[DFT-r2SCAN] lithium magnesium chloride Li₆MgCl₈ in P4̄2m: V/N = 21.9 Å3/atom
[DFT-r2SCAN] MgZn2-type Ru₂Zr: formation energy = -0.40 eV/atom
[DFT-HSE06] Sn₂AgPtZrTm in R3m (remark: 4f levels left out): calculated minimum direct energy gap = 1.54 eV, calculated E_g^SOC = 0.41 eV
[Meep, on r2SCAN with the gap of HSE06] CaSb₂O₄ in C2/m: wire-grid polarizer extinction ratio at 193 nm = 38.1 dB, transmission of the wire grid at 193 nm = 29 %
[r2SCAN+U] Y3Al3Cr2O12 in Ia-3d: elastic shear modulus = 100 GPa, Young's modulus (Y) = 253 GPa
[isotropic Eliashberg theory in r2SCAN] Ra-Au compound RaAu in Pnma: superconducting critical temperature T_c (isotropic Migdal–Eliashberg, r2SCAN) = 0.0 K
[DFT-r2SCAN] Th-Hg compound ThHg₂ in P6₃/mmc: formation energy = -0.37 eV/atom
[r2SCAN's bands fitted to HSE06's (with spin-orbit coupling)] Ag2ZnTiTe4 in I-42m, temperature: 600, bands: hse06, carriers: holes, doping: 19: E_g used (HSE06+SOC) = 0.90 eV
[DFT-r2SCAN] W5Pd2Si10Bi2 in I4/mmm: magnetic moment per atom = 0.00 μ_B/atom
[DFT-r2SCAN] LuYFe4 in F-43m: V/N = 16.1 Å3/atom
[DD-r2SCANH with spin-orbit coupling] AlAg₂BSe₄ in I4̄: difference between the lowest direct and fundamental band gaps (E_dir − E_g) in DD-r2SCANH = 0.01 eV
[r2SCAN+U] SrMn(CO3)2 in R-3c: maximum local magnetic moment = 4.29 μB, J_s = 0.00 T, ferromagnetic stabilization energy relative to the lowest competing magnetic order = -4 meV per magnetic atom
[HSEsol] MgCd3Si4P8 in Cc: calculated E_g^SOC = 2.33 eV, crystal density = 3.61 g/cm^3, signed distance to the hull of all other phases (positive above) = 2 meV/atom
[an independent-particle absorption spectrum (r2SCAN+rVV10, shifted to HSE06's gap)] Dy₉S₈F₁₁ in Imm2 (remark: 4f levels left out): calculated absorption onset relative to the band gap = 0.46 eV, 589 nm birefringence = 0.230, refractive index at a wavelength of 589 nm = 2.37
[an independent-particle absorption spectrum (r2SCAN, shifted to HSE06's gap)] BN in F-43m: calculated absorption onset relative to the band gap = 4.84 eV, 589 nm birefringence = 0.000, refractive index at a wavelength of 589 nm = 2.06 [measured: refractive index 2.117 (zincblende, visible range); BN (hexagonal layered (hBN), P63/mmc): size of the birefringence 0.9 (single crystal, at 250 nm, optically negative, imaging spectroscopic ellipsometry)]
[r2SCAN+rVV10] zirconium titanium telluride ZrTiTe₄ in P2/m: signed spin polarisation of the current (majority +, minority −) = 0.00 %, RMS Fermi velocity v_F,rms = 4.03 10⁵ m/s, minimum plasma frequency over all directions = 1.59 eV, resistivity × mean free path (ρλ) = 43.9 10⁻¹⁶ Ω m², ρλ figure of merit along the optimum axis = 33.3 10⁻¹⁶ Ω m², product of bulk resistivity and mean free path along the least favourable axis = 80.2 10⁻¹⁶ Ω m²
[HSE06+D3] PtI2 in R-3: calculated minimum direct energy gap = 1.66 eV, crystal density = 8.12 g/cm^3, signed distance to the hull of all other phases (positive above) = 40 meV/atom [measured: PtI2 (P21/c): density 7.65 g/cm³]
[derived from AMSET without the carriers' screening of phonons (r2SCAN's bands fitted to HSE06's, with spin-orbit coupling), and from the phonons' Boltzmann equation (r2SCAN+rVV10)] Cu₃TaTe₄ (copper tantalum telluride) in P4̄3m, temperature: 300: maximum p-type thermoelectric figure of merit at 300 K (calculated κ_L) = 0.14
[DFT-r2SCAN] HfTa7SbTeO25 in Amm2, (104) surface (remark: may be polar): surface formation energy = 0.99 J m⁻²
[r2SCAN, at 300 K with vibrations] neodymium copper zinc germanide Nd₂Cu₃Zn₃Ge₃ in P6̄2m: mean atomic volume at T = 300 K (r²SCAN, lattice vibrations included) = 18.15 Å3/atom
[DFT-HSE06] LaS (lanthanum monosulphide) in P6₃/mmc: calculated band gap = 0.00 eV [measured: LaS (Fm-3m): band gap 0 eV (a metal, no gap)]
[DFT-HSE06] Bi2Ti2O7 in P21, temperature: 300: lattice thermal conductivity (LTC) along the highest-LTC direction, HSE06-BTE, 300 K = 1.82 W/m-K, HSE06-BTE average κ_lat at 300 K with no isotope scattering = 1.34 W/m-K, fraction of the scattering of heat-carrying phonons arising from four-phonon (4ph) processes in an HSE06 Boltzmann transport calculation at 300 K = 15.6 %, phonon mean free path at 50% cumulative lattice thermal conductivity at 300 K (BTE, HSE06) = 8.2 nm, 300 K lattice thermal conductivity (LTC) along a from the Peierls–Boltzmann equation using HSE06 = 1.82 W/m-K, HSE06-BTE κ_l ∥ b at 300 K = 1.15 W/m-K
[r2SCAN+rVV10] BiSiSe2 in R-3m: elastic shear modulus = 14 GPa, Young's modulus (Y) = 39 GPa
[DFT-HSE06] MoB₂O₆ in C2: calculated minimum direct energy gap = 5.82 eV, calculated E_g^SOC = 5.81 eV, crystal density = 2.14 g/cm^3, signed distance to the hull of all other phases (positive above) = 51 meV/atom